DFT results

Task: estimate the GLLB-SC result for a sheet of ZrS2 (+0.75% biaxial strain in its plane).
Answer: calculated minimum vertical band gap 3.126 eV

Task: estimate the PBE+D3(BJ) result for Ca2H2ClBr (space group P4mm) (-2% biaxial strain in the (001) plane).
Answer: out-of-plane strain ε_⊥ for the (001) orientation 3.840 %

Q: What does DFT-PBEsol give for orthorhombic Al4Ni3Ag3La2 (space group Amm2)?
A: The mean density of states in a window of roughly ±0.4 eV centred on E_F is 0.662 states/eV per atom.

Q: What does DFT (r2SCAN) give for trigonal ZnCdSSe (space group P3m1) (uniaxial strain ∥ [0001]: -2.4%)?
A: The lowest q = 0 optical phonon frequency ν_opt (minus sign if imaginary) is 43.87 cm-1.

Task: estimate the PBE+U result for Cs3NiF5 (space group P4/mbm).
Answer: E_form -2.60 eV per atom

Task: estimate the DFT (LDA) result for Pb2SrCl6 (space group I4/mmm).
Answer: CBM effective mass 0.77 mₑ

Task: estimate the LAK result for monoclinic SnGeSiS6 (space group Cc).
Answer: CBM effective mass 0.67 mₑ

Task: estimate the DFT-PBE result for hexagonal Sr2KAsI2 (space group P-6m2).
Answer: CBM effective mass 0.21 mₑ

Q: What does DFT-PBEsol give for orthorhombic NbTiO4 (space group Pmma) (-2.25% axial strain along [010] at fixed cross-section)?
A: The strain energy per atom is 5.026 meV per atom and the uniaxial stress (+ tensile, − compressive) is -3.623 GPa.

Q: What does PET-MAD-S 1.6 (machine-learned potential) give for tetragonal AlIn2P2Sb (space group I-4m2)?
A: The mean atomic volume is 26.5 Å3/atom.

Task: estimate the HSE03 result for tetragonal TiZrBa2O6 (space group P4/mmm).
Answer: calculated E_gap 3.55 eV
Experimentally, TiZrBa2O6 (alloy, Pm-3m) has a band gap of 3.3 eV (diffuse reflectance).

Task: estimate the DFT (r2SCAN) result for K2MnNiO3 (space group P212121).
Answer: magnetic moment 1.00 μ_B/atom